[hybrid DFT (HSE06)] orthorhombic ordered AlP₀.₄As₀.₄Sb₀.₂ (Imm2, no. 44), Ge substituting for P (site 1 of 2), site fraction 1/6: calculated maximum gap around the Fermi energy = 1.187 eV, largest local spin magnetic moment μ_spin = 0.138 μ_B
[HSE06@PBE] hexagonal KCaCO₃F (P-6m2, no. 187), neutral O vacancy, periodic cell with 28 atoms: calculated maximum gap around the Fermi energy = 4.644 eV, calculated ε(lowest unoccupied) − ε(highest occupied) = 4.644 eV
[PBE+D3] monoclinic ordered Ge₁.₅Si₁.₅N₄ (Pm, no. 6): calculated maximum gap around the Fermi energy = 3.459 eV, calculated ε(lowest unoccupied) − ε(highest occupied) = 3.459 eV
[rSCAN] rhombohedral ordered HgSe₀.₅Te₀.₅ (R3m, no. 160): calculated maximum gap around the Fermi energy = 0.211 eV, calculated ε(lowest unoccupied) − ε(highest occupied) = 0.000 eV
[DFT-PBEsol] rhombohedral ordered In₀.₅GaAl₀.₅O₃ (R3, no. 146), Cd substituting for In, site fraction 1/4: calculated maximum gap around the Fermi energy = 2.472 eV, calculated ε(lowest unoccupied) − ε(highest occupied) = 0.000 eV
[HSE06@PBE] monoclinic SnSSe (P2₁/m, no. 11), neutral antisite S on the Sn sublattice, periodic cell with 24 atoms: calculated maximum gap around the Fermi energy = 1.307 eV, calculated ε(lowest unoccupied) − ε(highest occupied) = 1.307 eV [experiment: SnSSe (alloy, P-3m1): band gap = 1.59 eV (nanostructure, diffuse reflectance)]
[rev-vdW-DF2] monoclinic ordered W₀.₅Mo₀.₅S₁.₅Se₀.₅ (Cm, no. 8): calculated maximum gap around the Fermi energy = 0.840 eV, calculated ε(lowest unoccupied) − ε(highest occupied) = 0.840 eV
[r²SCAN0] olivine-type magnesium thioaluminate: calculated maximum gap around the Fermi energy = 5.072 eV, calculated ε(lowest unoccupied) − ε(highest occupied) = 5.072 eV [experiment: band gap = 4.33 eV (single crystal, 13 K, optical absorption)]